Computed values

Experiment gives C10H12O8 (P-1) at ambient pressure a volume of 9.93 Å³/atom (295 K, diffraction). r²SCAN+D3(BJ) gives C10H12O8 (P-1) (at 2 GPa) a volume of 8.4 Å³ per atom.
In the lab, Cl4 Ge1 (P21/c) at ambient pressure shows a volume of 29.76 Å³/atom (193 K, diffraction). HSE06+D3 predicts that Cl4 Ge1 (I-42m, #121) (pressure: 6 GPa) has a volume of 22.1 Å³ per atom.
CHGNet 0.3.0+D3(BJ) (machine-learned potential) predicts that H3 Sb1 (Ama2, #40) has a volume of 11.1 Å³ per atom.
PET-OMat-S (machine-learned potential) predicts that CrPt6Bi (P4/mmm) has a volume of 16.6 Å³ per atom.
DFT (LDA) gives As1 Hg1 Sb1 (P3m1, #156) a volume of 23.8 Å³ per atom.
DFT (r2SCAN) gives Cd2Hg5S4Se3 (R3m) a volume of 27.4 Å³ per atom.
In the lab, unstrained MnTe (P63/mmc) shows a volume of 26.62 Å³/atom (diffraction). SevenNet-0 (machine-learned potential) gives wurtzite MnTe (P63mc) (-1% biaxial strain in the (10-10) plane) (remark: not the ground state) a volume of 32.3 Å³ per atom.
DFT (r2SCAN) gives Bi1 Ga1 Te3 (R3m, #160) a volume of 29.8 Å³ per atom.
Experiment gives SrCl2 (Fm-3m) a volume of 28.30 Å³/atom (diffraction). vdW-DF3-opt1 predicts that fluorite-type SrCl2 (Fm-3m) has a volume of 27.4 Å³ per atom.
Experiment gives Te1 Zn1 (F-43m) a volume of 28.08 Å³/atom (diffraction). vdW-DF-C09 gives Te1 Zn1 (P6₃/mmc, #194) a volume of 28.6 Å³ per atom.
r²SCAN+D3(BJ) gives Sb3 Sc1 Se4 Te2 (Cm, #8) (-2% strain applied along the [010] axis) a volume of 28.7 Å³ per atom.
hybrid DFT (HSE06) predicts that Co3 Ni5 (Pmm2, #25) has a volume of 11.6 Å³ per atom.
Measurements on La3Ga5SnO14 (P321) find a volume of 13.19 Å³/atom (diffraction). DFT-PBEsol predicts that langasite-type La₃Ga₅SnO₁₄ has a volume of 13.2 Å³ per atom.
DFT-PBEsol gives Si4 Ti1 Zr1 (P-1, #2) a volume of 15.2 Å³ per atom.
HISS predicts that C2 Fe3 (Cmcm, #63) (remark: doubtful: the cell isn't fully relaxed) has a volume of 9.2 Å³ per atom.
DFT-PBEsol predicts that PuSe2 (P4/nmm) (+0.5% biaxial strain in the (001) plane) has a volume of 22.1 Å³ per atom.
DFT-PBEsol gives Mg8TiSi3Se16 (Pm) a volume of 23.2 Å³ per atom.
MACE-MPA-0 (machine-learned potential) predicts that MoZr2N (Immm) has a volume of 16.8 Å³ per atom.
vdW-DF-cx predicts that Ba1 O8 P2 Sc1 (P-3m1, #164) has a volume of 14.8 Å³ per atom.
DFT (r2SCAN) predicts that Br2 O2 Se1 (P4/mmm, #123) has a volume of 21.3 Å³ per atom.
DFT-PBEsol gives P1 Pt1 Ru1 (F-43m, #216) (+1% (110) biaxial strain) a volume of 14.3 Å³ per atom.
DFT-PBEsol predicts that Cu1 Pt1 (C2, #5) (-2.4% (100) biaxial strain) has a volume of 13.0 Å³ per atom.
PET-OMat-S (machine-learned potential) gives Mn1 Na2 Se4 Sn1 (I-4, #82) (remark: doubtful: it relaxed to a cell whose proportions differ from the given one's by over 8%) a volume of 30.1 Å³ per atom.
SCAN gives Fe1 H6 Pb2 (Fm-3m, #225) a volume of 10.9 Å³ per atom.
hybrid DFT (HSE06) predicts that W3MoO12 (I4mm) (-2% biaxial strain in the (110) plane) has a volume of 13.6 Å³ per atom.
Experiment gives Ca1 O1 (Fm-3m) a volume of 13.92 Å³/atom (300 K, diffraction). MACE-MPA-0 (machine-learned potential) gives Ca1 O1 a volume of 14.1 Å³ per atom.
SevenNet-l3i5 (machine-learned potential) predicts that Ba2 Bi1 Hg1 Sb1 (Cmc2₁, #36) (+0.75% (001) biaxial strain) has a volume of 41.1 Å³ per atom.
DFT (r2SCAN) gives Al3 Co2 Ni3 (Pm, #6) a volume of 11.6 Å³ per atom.
DFT-PBEsol predicts that Al3 Co1 Cu8 Ti4 (P4/mmm, #123) (+0.8% (001) biaxial strain) has a volume of 13.2 Å³ per atom.
hybrid DFT (HSE06) predicts that Li1 S1 (P6₃/mmc, #194) has a volume of 16.3 Å³ per atom.
DFT-PBEsol predicts that Mg2 O6 Sb1 Y1 (R3, #146) has a volume of 11.7 Å³ per atom.
Experiment gives C (Fd-3m) a volume of 5.67 Å³/atom (313 K, diffraction). r²SCAN+rVV10 gives C (R-3m, #166) a volume of 8.9 Å³ per atom.